First-principles data

Compound	Space group	Case	Functional	Remark	Result	experimental value
monoclinic AlCdCl₄	#12	-	HSE06	-	calculated energy band gap 3.9 eV	-
Th7In9	Amm2	-	r2SCAN	the magnetic order is undecided	highest magnetic moment on any atom 0.23 μ_B; magnetic polarization J 0.00 T; magnitude of the spin polarisation P at the Fermi energy 0.0 %; energy of the lowest non-ferromagnetic order relative to the ferromagnetic state -2 meV per magnetic atom	-
Rh2Sn	Pnma	-	r2SCAN	-	cell volume per atom 16 A^3/atom	volume = 15.94 Å³/atom (diffraction)
hexagonal AgI	#194	-	r2SCAN+rVV10	-	calculated energy band gap 1.6 eV	AgI (phase not stated): band gap = 2.8 eV (298 K)
Rb2SiO3	Cmcm	-	r2SCAN	-	density 3.72 g/cm³; E_coh per atom 4.92 eV/atom	-
GeAsH	P3m1	-	PBEsol	-	heat of formation 0.1 eV/atom	-
hexagonal WS₂	#194	-	a calculation of effective masses (r2SCAN on HSE06+D3's structure, without spin-orbit coupling)	-	lowest hole effective mass in any crystal direction 0.51 m_e; highest hole effective mass in any crystal direction 0.81 m_e; VB1–VB2 splitting at the VBM 1.51 eV; minimum interband spacing to the next-higher band over near-edge electron states 0.81 eV; minimum splitting between the top two valence bands near the VBM 0.74 eV; energy separation between the CBM and the opposite-spin conduction band edge 0.00 eV	WS2 (single layer, P63/mmc): hole mass = 0.4 m_e (monolayer, film, 110 K, ARPES)
LiAsP2O7	P-1	-	r2SCAN	-	heat of formation -2.1 eV/atom	-
rhombohedral Rh₂S₃	#167	-	r2SCAN	-	net magnetization 0.0 μB/atom	-
tetragonal AuCsCl₃ perovskite	-	gap: own, wavelength: 589, thickness: 30	r2SCAN	-	calculated energy of the absorption threshold above the fundamental gap 0.03 eV; calculated Kane energy parameter of the lowest vertical band-to-band transition 2.83 eV; polarization anisotropy of the absorption onset 0.81 eV; α(589 nm) 26.67 per μm; theoretical maximum solar cell efficiency for a film 30 nm thick 16.6 %; 589 nm refractive index 1.31	-
tetragonal CuTh₂	#140	-	r2SCAN	-	density 11.48 g/cm³; formation energy ΔE_cp relative to the most competing phases 12 meV per atom; E_coh per atom 5.34 eV/atom; density of states at the Fermi energy 1.10 per eV per atom	-
monoclinic KI₅O₁₂	#5	-	r2SCAN, of the electrons alone, at long wavelengths	-	index of refraction 1.969; optical anisotropy Δn 0.303	-
monoclinic TcW₂AsSe₅	#8	-	optB86b-vdW	-	cell volume per atom 20 A^3/atom	-
orthorhombic BiSI	#59	-	r2SCAN, on the structure from r2SCAN+D4	-	optical relative permittivity at the r²SCAN level 8.57	-
Cs2Te3	Cmc21	-	at 0 K, r2SCAN	-	largest clamped electro-optic coefficient 55.69 pm/V; constant-strain EO figure of merit n³r in the most favorable direction 1174.5 pm/V; maximum clamped EO figure of merit n³r/ε_r (ε_r in the field direction) 111.02 pm/V	-
monoclinic ZrMgLa₂O₆	#11	-	r2SCAN	-	density 6.07 g/cm³; formation energy ΔE_cp relative to the most competing phases 24 meV per atom; E_coh per atom 6.81 eV/atom	-
orthorhombic CaCl₂O₄	#68	-	r2SCAN+rVV10	-	calculated smallest valence-to-conduction band separation at the same k-point 2.94 eV	-
rhombohedral RuScSb	#166	-	r2SCAN	the magnetic order is undecided	highest magnetic moment on any atom 0.26 μ_B; magnetic polarization J 0.08 T; magnitude of the spin polarisation P at the Fermi energy 26 %; energy of the lowest non-ferromagnetic order relative to the ferromagnetic state 3 meV per magnetic atom	-
tetragonal Ru₂NbTi	#123	-	PBEsol	-	net magnetization 0.0 μB/atom	-
rhombohedral InBiF₆	#148	-	r2SCAN+rVV10	-	net magnetization 0.0 μB/atom	-
tetragonal ZnAg₂I₄	#82	-	r2SCAN+rVV10	-	heat of formation -0.4 eV/atom	-
monoclinic AgLuCaS₃	#12	-	PBEsol	-	heat of formation -1.6 eV/atom	-
trigonal InGeTe₃	#162	-	r2SCAN+rVV10 with independent particles and G0W0's gap, at 1064 nm	-	Δn at 1064 nm (for hν < direct E_g) 0.387; real part of the refractive index at 1064 nm (provided the direct gap exceeds the photon energy) 3.61	-
321 MAX phase Nb₃CAs₂	-	-	r2SCAN	-	cell volume per atom 15 A^3/atom	-